DFT results

- LiLuZrPt (F-43m): r²SCAN average volume per atom 19.3 A^3/atom
- Bi6Cd3Te2Cl8 (C2/m): r²SCAN+rVV10 computed band gap 1.03 eV
- 9R-BaMnO3 (R-3m): r²SCAN+U density 6.15 g/cm^3 [observed: BaMnO3 (β, hexagonal, P63/mmc): density = 6.11 g/cm³ (X-ray density)]
- dicesium molybdate (Cs2MoO4) (Fddd): GGA-PBE computed minimum direct band gap 4.54 eV
- CdClF (Pmn21): r²SCAN heat of formation -1.88 eV atom⁻¹
- K3MnAs2 (potassium manganese arsenide) (Ibam): r²SCAN maximum on-site magnetic moment 3.91 μB, magnetic polarization J 0.24 T, absolute spin polarisation at the Fermi level 100 %, E(lowest non-FM order) − E(FM) 28 meV per magnetic atom
- CaMg2Bi2 (P-3m1): GGA-PBE net magnetization 0.00 μ_B/atom
- Ca2AlMoO6 (P21/c): r²SCAN+U average volume per atom 10.9 A^3/atom
- intermetallic Zr2RuPtBi2 (I-42d): r²SCAN computed minimum direct band gap 0.88 eV
- NaCo2As3O10 (P-1): r²SCAN+U density 4.37 g/cm^3, energy relative to the most stable decomposition products 3 meV/atom
- LiScS2 (lithium scandium sulfide) (R-3m): r²SCAN average volume per atom 17.9 A^3/atom
- CsSc2F7 (Cmcm): r²SCAN+rVV10 shear elastic modulus 21 GPa, Young's modulus 51 GPa
- intermetallic Y2Co12Ni5 (Cm): GGA-PBEsol heat of formation -0.13 eV atom⁻¹
- Y2FeMoO7 (yttrium iron molybdenum oxide) (Imma), u: 6.8, double counting: following, kelvin: 600: PBEsol+DMFT at 600 K with U = 6.8 eV magnetic-ion share of the DMFT DOS at the gap edge where that share is smaller (0 if gapless or if a wide band sets the gap) 0.0 %
- intermetallic HfAuAl (P4122): r²SCAN net magnetization 0.26 μ_B/atom
- Li6AsF3 (P4/nmm): r²SCAN density 2.40 g/cm^3, energy relative to the most stable decomposition products 117 meV/atom, atomization energy per atom 3.61 eV atom⁻¹
- Ag2MnTe2 (silver manganese telluride) (Ibam): r²SCAN+rVV10 heat of formation -0.23 eV atom⁻¹
- L10 iron platinum, double counting: fixed, kelvin: 600: PBEsol+DMFT at 600 K with a fixed double counting, paramagnetic DMFT spectral gap in the paramagnetic state 0.0 eV, largest long-time local moment (z component, paramagnetic DMFT) 2.7 μB, largest instantaneous local magnetic moment along one axis from DMFT 2.87 μB
- Nb5Ge3B (P63/mcm): r²SCAN heat of formation -0.63 eV atom⁻¹
- LiCrGe2O6 (R3): r²SCAN average volume per atom 9.2 A^3/atom [observed: LiCrGe2O6 (P21/c): volume = 10.79 Å³/atom (295 K, diffraction)]
- anhydrous zinc sulfate (ZnSO4) (I-4): r²SCAN computed minimum direct band gap 5.91 eV
- Ruddlesden–Popper KLaTiO4: r²SCAN density 4.63 g/cm^3, energy relative to the most stable decomposition products 48 meV/atom, atomization energy per atom 6.19 eV atom⁻¹
- LiGaSi2O6 (Cc): r²SCAN energy relative to the most stable decomposition products 70 meV/atom
- intermetallic ThHg2 (P63/mmc): r²SCAN computed band gap 0.00 eV